{"formula": "Fe2ScIn3S8", "sg": "R-3m", "xc": "RPBE", "magnetic moment per atom [μB/atom]": 0.57}
{"formula": "Fe2Co3Ni3", "sg": "Pmmm", "xc": "PW91", "magnetic moment per atom [μB/atom]": 1.51}
{"formula": "FeCoAl2As2", "sg": "R-3m", "case": "under biaxial strain of -2% in the (11-20) plane", "xc": "GGA-PBE", "magnetic moment per atom [μB/atom]": 0.05}
{"formula": "Fe2CoPd5", "sg": "P4/mmm", "case": "-0.75% biaxial strain in the (100) plane", "xc": "GGA-PBEsol", "magnetic moment per atom [μB/atom]": 1.21}
{"formula": "VMoS4", "sg": "P-6m2", "xc": "DFT-LDA", "magnetic moment per atom [μB/atom]": 0.00}
{"formula": "ZnNi3O4", "sg": "R-3m", "case": "under biaxial strain of -1% in the (0001) plane", "xc": "mBJ", "magnetic moment per atom [μB/atom]": 0.00}
{"formula": "YMnSi", "sg": "P4/nmm", "xc": "GGA-PBE", "magnetic moment per atom [μB/atom]": 0.63}
{"formula": "MgMnSeTe", "sg": "Pmm2", "xc": "GGA-PBEsol", "magnetic moment per atom [μB/atom]": 0.00}
{"formula": "tetragonal perovskite PbVO3", "case": "under biaxial strain of +1.5% in the (001) plane", "xc": "GGA-PBE", "magnetic moment per atom [μB/atom]": 0.00}
{"formula": "Ta4Co6RhCu", "sg": "Cm", "case": "under 1.5 GPa pressure", "xc": "GGA-PBEsol", "magnetic moment per atom [μB/atom]": 0.18}
{"formula": "LiLa2FeO6", "sg": "R-3", "case": "under biaxial strain of -1.2% in the (0001) plane", "xc": "HSE", "magnetic moment per atom [μB/atom]": 0.30}
{"formula": "ZnMn2Se4", "sg": "Fd-3m", "xc": "revPBE", "magnetic moment per atom [μB/atom]": 1.13}
{"formula": "Co3Pt2Cu3", "sg": "P-4m2", "case": "uniaxially strained by +0.75% along [001]", "xc": "BLYP", "magnetic moment per atom [μB/atom]": 0.73}
{"formula": "Gd3Ni6Pb2", "sg": "Im-3m", "xc": "PBE+U", "magnetic moment per atom [μB/atom]": 2.01}
{"formula": "CoPdBr4", "case": "sheet, on the lattice of CoNiBr4", "xc": "optB86b-vdW", "magnetic moment per atom [μB/atom]": 0.48}
{"formula": "Co3Fe", "sg": "Pm-3m", "xc": "GGA-PBEsol", "magnetic moment per atom [μB/atom]": 1.78}
{"formula": "AgMnRhF6", "sg": "P42nm", "xc": "PBE+U", "magnetic moment per atom [μB/atom]": 0.00}
{"formula": "NaMnF4", "sg": "P21/c", "xc": "r²SCAN", "magnetic moment per atom [μB/atom]": 0.67}
{"formula": "K2Mn2Si2O7", "sg": "P-31m", "xc": "r²SCAN", "magnetic moment per atom [μB/atom]": 0.00}
{"formula": "Ti3Fe5", "sg": "Im-3m", "case": "under biaxial strain of -1% in the (001) plane", "xc": "GGA-PBEsol", "magnetic moment per atom [μB/atom]": 0.53}
{"formula": "ilmenite NiTiO3", "case": "under biaxial strain of -1.2% in the (0001) plane", "xc": "GGA-PBE", "magnetic moment per atom [μB/atom]": 0.40, "observed": "unstrained NiTiO3 (R-3): saturation moment per atom = 0.446 μB (in a saturating field, 1.5 K, pulsed-field magnetisation)"}
{"formula": "ScNiP", "sg": "Pnma", "xc": "GGA-PBE", "magnetic moment per atom [μB/atom]": 0.00}
{"formula": "Co2FeAl", "sg": "Cmmm", "case": "Cmmm-type order, 67% pairs of dissimilar atoms", "xc": "GGA-PBE", "magnetic moment per atom [μB/atom]": 1.24, "observed": "Co2FeAl (Fm-3m): saturation moment per atom = 1.38 μB (at 4.2 or 5 K)"}
{"formula": "PdNi2", "sg": "I4/mmm", "case": "ferromagnetic", "xc": "GGA-PBE", "magnetic moment per atom [μB/atom]": 0.54}
{"formula": "Fe3AlB", "sg": "Pm-3m", "xc": "DFT-LDA", "magnetic moment per atom [μB/atom]": 0.70}
{"formula": "Mg7Mn", "sg": "Fm-3m", "case": "constrained to the Mg7Ti lattice", "xc": "GGA-PBEsol", "magnetic moment per atom [μB/atom]": 0.46}
{"formula": "gamma-Ni", "case": "uniaxially strained by -0.8% along [001]", "xc": "DFT-LDA", "magnetic moment per atom [μB/atom]": 0.61, "observed": "unstrained Ni (Fm-3m): saturation moment per atom = 0.6 μB (bulk)"}
{"formula": "Co2ZrWO8", "sg": "Amm2", "xc": "r²SCAN", "remark": "not the ground state", "magnetic moment per atom [μB/atom]": 0.67}
{"formula": "L12 TiCo3", "sg": "Pm-3m", "case": "at 16 GPa", "xc": "r²SCAN", "remark": "doubtful", "magnetic moment per atom [μB/atom]": 0.70}
{"formula": "Mn5SbO12", "sg": "C2/m", "case": "under biaxial strain of +3.6% in the (001) plane", "xc": "PBE+D3(BJ)", "magnetic moment per atom [μB/atom]": 0.78}
{"formula": "CoCl2", "case": "two-dimensional structure, uniaxially strained by +1% along a shortest lattice vector", "xc": "LDA (VWN)+U", "magnetic moment per atom [μB/atom]": 1.00}
{"formula": "Co2GaSn", "sg": "P4/mmm", "case": "under 3 GPa pressure", "xc": "GGA-PBE", "magnetic moment per atom [μB/atom]": 0.34}